Experimentally, bulk C (diamond, Fd-3m) has a smallest direct gap of 7.3 eV (298 K).
Task: estimate the DFT-PBEsol result for the (110) face of cubic diamond (carbon) (slab thickness 7.5 Å, H-passivated).
Answer: computed min. direct gap 2.176 eV

Q: What does DFT-PBE give for Cu2Ga2SSe3 [C2]?
A: The computed occupied-unoccupied gap is 0.148 eV.

Q: What does optB88-vdW give for a neutral vacancy on the Sr sublattice (next to 3 Ba and 9 Sr) in Ba-Sr compound BaSr4 [R-3m] (35-atom host supercell)?
A: The density of states N(E) averaged over approximately EF ± 0.4 eV is 1.339 states/eV per atom.

Task: estimate the DFT (LDA) result for the (010) face of InGaAl2N4 (indium gallium aluminum nitride) [Cm] (6.5 Å thick layer).
Answer: ionization energy 5.86 eV

Task: estimate the RPBE result for the W-Mo compound WMo [Cmmm].
Answer: density of states N(E) averaged over approximately EF ± 0.2 eV 0.534 states/eV per atom and avg. Fermi velocity vF 7.703 10⁵ m/s

Q: What does PET-OMat-S (machine-learned potential) give for K3Zn2HgSb3 (potassium zinc mercury antimonide) [R32]?
A: The formation enthalpy is -0.36 eV per atom.

Task: estimate the rev-vdW-DF2 result for a Sb atom occupying a S lattice site (site 1 of 4) in WMo3S8 (tungsten molybdenum sulfide) [Pmm2] (substituted fraction x = 1/16) (remark: doubtful: the moment doesn't fit the electron count, so bands are partly filled on this k-mesh).
Answer: M_tot per cell 0.866 μB and maximum site-projected spin moment 0.112 μB

Task: estimate the PBEsol+D3(BJ) result for the PbSb2O6-type calcium metaantimonate(11-20) surface [P-31m] (10.6 Å thick layer).
Answer: ionization energy 7.17 eV

When AlSb (zincblende, F-43m) is measured, the work function is 4.86 eV.
Task: estimate the PBE+D3(BJ) result for an isolated sheet of AlSb (aluminum antimonide) [R-3m] (thickness of 3 layers).
Answer: work function Φ 4.07 eV

Q: What does DFT (LDA) give for a neutral vacancy on the Nb sublattice (site 1 of 2) in NaLiNb2O6 (sodium lithium niobium oxide) [R3] (40-atom host supercell)?
A: The average outward relaxation of the first-neighbor shell around the defect is 0.225 Å and the maximum host-atom displacement Δr_max is 0.881 Å.

Q: What does DFT-r2SCAN give for the (010) face of Ti-Mo compound TiMo [Cmmm] (9.3 Å thick layer)?
A: The work function Φ is 4.68 eV.

Q: What does r²SCAN+rVV10 give for the (110) face of Ti-Co-Cu-Al compound TiCoCuAl [P4mm] (7.9 Å thick layer) (remark: doubtful: it includes the strain energy of another functional's geometry)?
A: The γ_surf is 2.05 J m⁻².

Q: What does DFT-PBEsol give for FeCoO2 [P4/mmm] (remark: not the ground state)?
A: The C13 is 149.9 GPa, the C33 is 291.5 GPa, the C44 is 8.54 GPa, the maximum site-projected spin moment is 3.697 μB and the Poisson's ratio from the Hill-averaged bulk and shear moduli is 0.461.

Q: What does PBE+D3(BJ) give for an isolated sheet of ScSbSe2Te [R3m] (thickness of 2 layers)?
A: The energy of cleavage is 0.56 J m⁻².

Q: What does DFT-PBEsol give for the hexagonal close-packed nickel(10-10) surface (4.2 Å thick layer)?
A: The net spin moment is 0.66 Bohr magnetons per atom.

Task: estimate the DFT-PBE result for a neutral vacancy on the Pd sublattice in PdTeSe [P3m1] (27-atom cell, chemical potentials of the pure elements).
Answer: ΔEf 1.32 eV

Task: estimate the BLYP result for Ba2MoWO8 [I-4].
Answer: frequency of the highest optical mode at Γ in the computed cell 886.5 cm⁻¹

Q: What does PBE+D3 give for a Sb atom occupying a Bi lattice site (site 6 of 6) in Ga-Al-Bi compound GaAlBi2 [P1] (substituted fraction x = 1/12) (remark: doubtful: it includes the strain energy of another functional's geometry)?
A: The ΔE_sub is -0.42 eV.

Experimentally, bulk SiC (2H, P63mc) has a band gap of 3.3 eV.
Task: estimate the HSE06@PBE result for the (10-10) surface of 2H-SiC [P63mc] (5.4 Å film, hydrogen-capped).
Answer: computed band-gap energy 4.48 eV

Task: estimate the DFT-r2SCAN result for the (11-20) surface of Na2ClBr [R-3m] (15.9 Å film).
Answer: electron affinity χ 1.60 eV

As measured, the (110) surface of InP (F-43m) has an ionisation energy of 5.85 eV ((110) face, photoemission).
Q: What does DFT-PBE give for the zincblende indium phosphide(110) surface (6.2 Å thick layer)?
A: The ionization energy is 5.20 eV.

Q: What does MACE-MPA-0 (machine-learned potential) give for a neutral O vacancy in MgO [Fm-3m] (54-atom cell, Mg-rich)?
A: The ΔEf is 1.76 eV.

Q: What does DFT-PBE give for a sheet of LiOH [P4/nmm] (2 layers) (remark: doubtful)?
A: The computed min. direct gap is 4.663 eV.

Q: What does DFT-r2SCAN give for a neutral vacancy on the Ge sublattice (site 2 of 4) in Ge2Si [P-1] (24-atom host supercell)?
A: The average outward relaxation of the first-neighbor shell around the defect is -0.120 Å and the maximum host-atom displacement Δr_max is 0.281 Å.

Task: estimate the DFT-PBEsol result for the (10-10) face of Li-Ag-Zn compound Li6AgZn [R-3m] (5.2 Å thick layer).
Answer: work function Φ 3.03 eV

Q: What does DFT-PBE give for a slab model of the (100) surface of CsCNS (thickness ≈ 8 Å)?
A: The electron affinity χ is 1.42 eV.

Q: What does DFT-PBEsol give for spinel zinc orthostannate?
A: The mean atomic volume is 11.6 A^3/atom.

Task: estimate the DFT-r2SCAN result for a sheet of Zr4N4Cl3I (remark: doubtful).
Answer: ionization energy 6.85 eV

Task: estimate the DFT-PBE result for a (101) film of NiFe (about 10 Å thick ({111} on the underlying cubic axes), with Al for the outermost Fe).
Answer: avg. NN distance rNN 2.493 Å, thickness d from the bottommost to the topmost atom 8.423 Å and first-neighbor distance from a substitutional site to the film's host atoms 2.520 Å

Q: What does DFT-PBE give for a C atom occupying a N lattice site (next to 4 Si) in GeSi5N8 [R-3m] (12.5% C doping) (remark: doubtful: the moment doesn't fit the electron count, so bands are partly filled on this k-mesh)?
A: The M_tot per cell is 0.649 μB and the maximum site-projected spin moment is 0.131 μB.

Q: What does WC give for an isolated sheet of WSSe [P-3m1] (1L) (remark: doubtful)?
A: The CBM effective mass is 0.68 m₀.

Q: What does MACE-MPA-0 (machine-learned potential) give for ScInGa2Al4O12 [P1]?
A: The bulk elastic modulus is 158 GPa.